formula & symmetry & system & functional & remark & result & measured \\
\hline
Zr2Hf2CoIrSi4 & #21 & - & HSE12s & - & electronic density of states near the Fermi level (within about 0.2 eV) 0.413 states/eV per atom; degree of spin polarisation around EF 13.76 %; maximum site-projected spin moment 1.986 μB & - \\
TaRh2B4 & #71 & - & DFT (PBEsol) & - & bulk modulus K 321 GPa & - \\
Ra2SrCaBr8 & #12 & - & DFT (PBEsol) & - & calculated band gap 3.96 eV & - \\
TiSiO4 & Pmc21 & - & r2SCAN meta-GGA & - & calculated band gap 2.53 eV & - \\
Li3BiSe4 & Cmmm & - & DFT (PBEsol) & - & heat of formation -0.68 eV atom⁻¹ & - \\
CaVO3 & #167 & - & MACE-MPA-0 (machine-learned potential) & - & V/N 11.3 A^3/atom & - \\
Co3Al2Ge2 & Immm & +1% biaxial strain in the (100) plane, other dimensions held & AM05 & - & electronic density of states near the Fermi level (within about 0.2 eV) 0.484 states/eV per atom & - \\
Cu2O & Pn-3m & - & HSEsol & - & calculated band gap 2.01 eV & band gap 2.0 eV (bulk) \\
Ta4W4CuRu & #65 & - & r2SCAN meta-GGA & - & electronic density of states near the Fermi level (within about 0.4 eV) 0.574 states/eV per atom; highest zone-center phonon frequency of the computed cell 211.7 cm⁻¹; E_mix (ref. Ta2W2Ru and Ta2W2Cu, both I4/mmm) 16.71 meV per atom & - \\
Sn3Si5 & R3m & - & r2SCAN meta-GGA & - & lattice parameter a 4.152 angstrom; lattice parameter c 40.79 angstrom; crystallographic density Dx 4.061 g/cc; mean distance to the closest neighbouring atom 2.503 angstrom & - \\
CaPbSe2 & #166 & - & DFT (PBEsol) & without LO-TO splitting & highest Γ-point phonon frequency 197 cm⁻¹ & - \\
Mg2ZnCd2O5 & Imm2 & - & MS-PBEl & - & heat of formation -1.65 eV atom⁻¹ & - \\
Sc3Pt2Zn & #123 & - & HISS & - & bulk modulus K 117 GPa & - \\
Ba2IrO6 & #225 & - & r2SCAN meta-GGA & - & lattice parameter a 8.172 angstrom; crystallographic density Dx 6.851 g/cc; mean distance to the closest neighbouring atom 2.104 angstrom & - \\
TaNbP2 & #25 & biaxial ε∥ = +1.5%, (010) plane & r2SCAN+rVV10+SOC & - & V/N 16.0 A^3/atom & - \\
Be2Si2Bi3Sb & #5 & - & r2SCAN meta-GGA & - & calculated band gap 0.44 eV & - \\
CaTl2Te4 & #66 & - & DFT-LDA & - & heat of formation -0.49 eV atom⁻¹ & - \\
Cd5SSeTe3 & #160 & - & LAK & doubtful: it includes the strain energy of another functional's geometry & heat of formation -0.68 eV atom⁻¹ & - \\
Ca2CdSO6 & #148 & - & r2SCAN+D3(BJ)-ATM & - & me* 0.49 m0 & - \\
NaMgAsO4 & #82 & - & WC & - & me* 0.49 m0 & - \\
NaLiCdI4 & P2/m & - & DFT (PBEsol) & - & ε(0) 9.4 & - \\
PtCoO2 & R-3m & -1.2% biaxial strain in the (0001) plane & DFT (PBEsol) & - & average electron speed at the Fermi level 5.752 10⁵ m/s; strain energy 4.408 meV per atom; ⟨σ∥⟩ (tension positive) -5.837 GPa & - \\
Na2SiS3 & #36 & - & DFT (PBEsol) & - & V/N 23.7 A^3/atom & - \\
La2YScO6 & #1 & - & vdW-DF3-opt1 & - & V/N 15.4 A^3/atom & - \\
YRh2Ga3 & #191 & - & PET-MAD-S 1.6 (machine-learned potential) & - & bulk modulus K 124 GPa & - \\
ZrTa2C2 & #71 & - & DFT (PBEsol) & - & heat of formation -0.75 eV atom⁻¹ & - \\
ZrGa2 & #63 & - & DFT (PBEsol) & - & V/N 17.9 A^3/atom & ZrGa2 (Cmmm): volume 17.69 Å³/atom (diffraction) \\
GeTiO4 & #65 & lattice parameters set to GeSiO4 values & PET-OMAD-S+D3(BJ) (machine-learned potential) & - & lowest optical phonon frequency at Γ (imaginary shown as negative) -155.8 cm⁻¹ & - \\
SnO2 & P1 & - & rigid-ion Morse (force field) & - & V/N 32.0 A^3/atom & SnO2 (P42/mnm): volume 11.91 Å³/atom (diffraction) \\
In2Ga5As7 & #119 & - & TM & - & calculated Eg (direct) 0.382 eV & - \\
Ge2ScSbSe5 & #160 & - & rVV10 & doubtful: differences from other cells or methods may come from unequal k-meshes, smearings or other settings & lowest optical phonon frequency at Γ (imaginary shown as negative) 25.71 cm⁻¹ & - \\
Ta2CrCo3 & #166 & - & DFT (PBEsol) & - & heat of formation -0.24 eV atom⁻¹ & - \\